{"compound": "LuMoO4", "space_group": "C2/c, monoclinic", "method": "r2SCANh", "calculated band gap [eV]": 1.1}
{"compound": "BiInTe", "space_group": "Pbam, orthorhombic", "method": "r2SCAN+rVV10", "calculated band gap [eV]": 0.6}
{"compound": "AsKO3", "space_group": "P-1, triclinic", "method": "DD-RSH-CAM with spin-orbit coupling", "calculated band gap [eV]": 8.6}
{"compound": "N4Zr3", "space_group": "Pnma, orthorhombic", "method": "HSE06 with spin-orbit coupling", "calculated band gap [eV]": 2.0, "lab value": "band gap 1.8 eV (optical absorption)"}
{"compound": "MgS3Zn2", "space_group": "Cmc21, orthorhombic", "method": "DD-RSH-CAM with spin-orbit coupling", "calculated band gap [eV]": 4.6}
{"compound": "Sb4SiS7", "space_group": "P-3m1", "method": "HSE06+D3", "calculated band gap [eV]": 0.5}
{"compound": "Laves phase Bi2Rb", "method": "r2SCAN+rVV10", "calculated band gap [eV]": 0.0, "lab value": "band gap 0 eV (a metal, no gap)"}
{"compound": "ilmenite NaSbO3", "space_group": "R-3", "method": "DFT-HSE06", "calculated band gap [eV]": 4.4, "lab value": "band gap 3.6 eV (ilmenite)"}
{"compound": "CdP4Si2Zn", "space_group": "I-42m, tetragonal", "method": "DFT-r2SCAN", "calculated band gap [eV]": 0.9}
{"compound": "ordered MgTe0.75Se0.25", "space_group": "P-43m, cubic", "method": "DFT-HSE06", "calculated band gap [eV]": 3.0}
{"compound": "ordered In1.5Ga0.5O3", "space_group": "R-3, rhombohedral", "method": "DD-r2SCANH with spin-orbit coupling", "calculated band gap [eV]": 4.0}
{"compound": "GeSe2", "space_group": "I-42d, tetragonal", "method": "G0W0 with spin-orbit coupling", "calculated band gap [eV]": 3.0, "lab value": "GeSe2 (amorphous): optical gap 2.2 eV (optical absorption)"}
{"compound": "Mg2O3Zn", "space_group": "P-3m1, trigonal", "method": "DFT-HSE06", "calculated band gap [eV]": 5.0}
{"compound": "Rb2PdTe2", "space_group": "Immm", "method": "G0W0 with spin-orbit coupling", "calculated band gap [eV]": 1.5}
{"compound": "CuEr5S4", "space_group": "C2/m, monoclinic", "method": "r2SCAN+rVV10", "remark": "4f levels left out", "calculated band gap [eV]": 0.0}
{"compound": "CuO8V2Zn2", "space_group": "P-1, triclinic", "method": "r2SCAN+U", "calculated band gap [eV]": 2.1}
{"compound": "GeSSe", "space_group": "P21/c, monoclinic", "method": "DFT-HSE06", "calculated band gap [eV]": 2.6}
{"compound": "B2Fe5Ge", "space_group": "I4/mcm, tetragonal", "method": "r2SCAN+rVV10", "calculated band gap [eV]": 0.0}
{"compound": "Ca3Pt7Si4", "space_group": "C2/m, monoclinic", "method": "DFT-r2SCAN", "calculated band gap [eV]": 0.0}
{"compound": "Tl2Se5", "space_group": "C2/m", "method": "HSEsol", "calculated band gap [eV]": 0.7}
{"compound": "AlCl3", "space_group": "C2/m, monoclinic", "method": "DFT-HSE06", "calculated band gap [eV]": 6.6}
{"compound": "Ba2GeAs2", "space_group": "P21/c", "method": "DD-RSH-CAM with spin-orbit coupling", "calculated band gap [eV]": 1.0}
{"compound": "InMgNa2", "space_group": "F-43m, cubic", "method": "DFT-r2SCAN", "calculated band gap [eV]": 0.0}
{"compound": "Ba10O24P6S", "space_group": "P-3, trigonal", "method": "DFT-r2SCAN", "calculated band gap [eV]": 3.5}